DFT results

According to DFT-PBEsol, Pb₄S₂SeTe in P2/m, no. 10 has a formation energy of -0.55 eV/atom.
At the HSE06@PBE level, Bi4PO4Cl in C2/m shows a calculated E_g (direct) of 0.873 eV.
According to PET-OMAD-S (machine-learned potential), InGaSTe in C2, no. 5 has a cell volume per atom of 26.2 Å³/atom.
At the DFT-PBEsol level, a (11-20) slab of Nb₂C in P-3m1, no. 164 (4.7 Å thick film) shows a work function φ of 3.57 eV.
According to DFT-r2SCAN, a neutral V_O center (next to 3 Sn) in Sn₃SiO₈ in R-3, no. 148 (supercell of 24 atoms) has a calculated width of the largest electronic gap close to E_F of 1.332 eV and a calculated energy separation between the highest filled and lowest empty states of 1.332 eV.
At the PBE+D3(BJ) level, a (11-20) slab of Na₃LiS₄ in P-6m2, no. 187 (4.3 Å thick film) (remark: doubtful: it includes the strain energy of another functional's geometry) shows a surface energy of 0.52 J/m².
According to DFT-PBEsol, a (100) slab of MnP-type IrSi (8.3 Å thick film) has a density of states within about 0.2 eV of the Fermi energy of 0.616 states/eV per atom.
At the DFT (LDA) level, a (001) slab of MnFeGaAs in P2₁, no. 4 (14.0 Å thick film) shows a work function φ of 4.59 eV.
At the PW91 level, the (100) surface of HfTiO4 in I-4m2 (3.9 Å film) shows an ionization potential (IP) of 7.25 eV.
At the DFT-PBE level, a neutral Sb_In center (site 3 of 3) in In₃Al₂AsSb₄ in Cm, no. 8 (supercell of 30 atoms) shows an average outward displacement of the defect's nearest neighbors of 0.116 Å and a largest atomic shift in the host crystal of 0.170 Å.
According to rev-vdW-DF2, a (10-10) slab of ZrN in P6₃/mmc, no. 194 (11.1 Å thick film) has a work function φ of 3.54 eV. When ZrN (Fm-3m) is measured, the work function is 3.9 eV.
According to RPBE, a neutral Se-on-S antisite in PdSeS in P21/c (24-atom cell) has a density of states within about 0.4 eV of the Fermi energy of 0.220 states/eV per atom.
According to DFT-PBEsol, In₂GaAlP₄ in Pm, no. 6 (remark: doubtful) has a mean electronic dielectric constant ε_∞ of 10.37 and a zero-frequency electronic refractive index (directional average) of 3.220.
At the DFT-PBE level, a neutral Bᵢ center in Co₃O₄ in Fd-3m, no. 227 (28-site supercell, μ_Co at the Co-rich limit) (remark: doubtful) shows a ΔE_f of 2.04 eV.
At the DFT-r2SCAN level, a (100) slab of CoPdGe in P4/nmm, no. 129 (3.6 Å thick film) shows a calculated bandgap of 0.00 eV.
At the DFT-PBEsol level, ZnSiAsSb in R3m, no. 160 shows a density of states within about 0.4 eV of the Fermi energy of 0.088 states/eV per atom.
According to revTPSS, a Fe_Ru center in orthorhombic RuB₂ (1 of 8 replaced) (remark: doubtful: it includes the strain energy of another functional's geometry) has a substitution energy of 0.27 eV.
According to DFT-PBEsol, a (11-20) slab of GaAl₂P₃ in P3m1, no. 156 (5.8 Å thick film) has an ionization potential (IP) of 5.60 eV.
According to DFT (LDA), a 2D sheet of MgH₄ZnO₄ in P2/m, no. 10 (2 ML) has an EA of 0.82 eV.
According to DFT-PBEsol, a (010) slab of Ta₂WMoSi₈ in Cmm2, no. 35 (4.0 Å thick film) has a surface energy of 2.45 J/m².
According to HSE06@PBE, a (100) slab of matlockite-type BaFI (13.8 Å thick film) has an EA of 1.22 eV.
At the DFT-r2SCAN level, a neutral V_In center (next to 1 As and 3 Sb) in In₅P₂AsSb₂ in Cm, no. 8 (supercell of 30 atoms) (remark: doubtful: the moment doesn't fit the electron count, so bands are partly filled on this k-mesh) shows a total spin magnetic moment of the cell of 0.777 μB and a max. atomic spin moment m_s of 0.142 μB.
According to DFT-r2SCAN, the (0001) surface of dhcp Co in P63/mmc (9.9 Å film) has a work function φ of 5.05 eV. In the lab, Co (hcp, P63/mmc) shows a work function of 5.1 eV ((0001) face, 300 K, photoemission).
At the DFT-PBEsol level, a neutral V_La center in orthorhombic perovskite LaScO₃ (supercell of 40 atoms) shows a total spin magnetic moment of the cell of 3 μB and a max. atomic spin moment m_s of 0.335 μB.
According to revPBE+D3(BJ), a sheet of In3GaSe4 in Cm (2 layers) (remark: doubtful) has an ionization potential (IP) of 5.68 eV.
At the DFT-PBEsol level, a neutral S_Se center in Pb₂SSe in R-3m, no. 166 (28-atom supercell under +1.5% (0001) biaxial strain ({111} of the parent cubic lattice)) shows an average outward displacement of the defect's nearest neighbors of -0.056 Å and a largest atomic shift in the host crystal of 0.057 Å.
According to HSEsol, a sheet of beta-InSe in P63/mmc (2 layers) has an ionization potential (IP) of 6.17 eV.
At the DFT-PBEsol level, a neutral V_Sb center in AlSb in P3m1, no. 156 ((0001)-oriented, in-plane biaxial strain of -0.75%, supercell size 36 atoms) (remark: doubtful) shows a total spin magnetic moment of the cell of 0.247 μB and a max. atomic spin moment m_s of 0.011 μB.
According to MACE-MPA-0 (machine-learned potential), the (110) surface of HgTe in F-43m (11.5 Å film) has a surface energy of 0.10 J/m².
According to DFT-r2SCAN, B₁₂P₆As₃BiSb₂ in Pm, no. 6 has a formation energy of -0.05 eV/atom.
According to DFT-r2SCAN, a (111) slab of PdTe₂ in Pa-3, no. 205 (3.8 Å thick film) has a calculated bandgap of 0.00 eV. When bulk PdTe2 (C6, P-3m1) is measured, the band gap is 0 eV (a metal, no gap).
At the DFT-PBEsol level, the (010) surface of AuCuSn2 in Imm2 (10.5 Å film) shows a ⟨d_NN⟩ of 2.636 Å, a slab thickness between the outermost nuclei of 10.21 Å and a minimum distance between any two atoms of 2.482 Å.